{"compound": "tetragonal Mg2Sc2Ti", "space_group": "I4/mmm, no. 139", "method": "revTPSS", "computed energy gap [eV]": 0.00}
{"compound": "orthorhombic MnPt6Ni5", "space_group": "Immm, no. 71", "method": "PBEsol", "D(E) averaged from about 0.4 eV below to about 0.4 eV above EF [states/eV per atom]": 1.414, "spin polarisation in the vicinity of the Fermi level [%]": -18.37, "largest local magnetic moment (spin contribution) [μB]": 3.215}
{"compound": "monoclinic V8CrRe", "space_group": "C2/m, no. 12", "method": "r2SCAN", "average nearest-neighbor distance at the 8-coordinate Re site [Å]": 2.577}
{"compound": "trigonal CoNi2CuSn4", "space_group": "P3m1, no. 156", "system": "+2.25% [0001]/[11-20] shear strain", "method": "HSE06", "computed energy gap [eV]": 0.00}
{"compound": "tetragonal Zr3Ga2", "space_group": "P4/mbm, no. 127", "method": "r²SCAN+SOC", "remark": "doubtful: it includes the strain energy of another functional's geometry", "E_f [eV atom⁻¹]": -0.62}
{"compound": "SrCoInO6", "space_group": "P-31c", "method": "PBEsol+DMFT", "largest paramagnetic-state d-shell local moment at long times [μB]": 0.452, "max. d-shell μ_inst [μB]": 1.627}
{"compound": "ScIn3S6", "space_group": "R32", "system": "R32 order with 38% unlike pairs", "method": "revTPSS", "remark": "doubtful: it includes the strain energy of another functional's geometry", "E_f [eV atom⁻¹]": -0.91}
{"compound": "hexagonal WSe2 (tungsten(IV) selenide)", "space_group": "P-6m2, no. 187", "system": "at 2 GPa", "method": "MS-PBEl", "hole effective mass (harmonic mean over directions) [m_0]": 0.900, "experimental value": "WSe2 (monolayer, P63/mmc): hole mass = 0.45 m_e (monolayer, temperature dependence of Shubnikov-de Haas oscillation amplitude)"}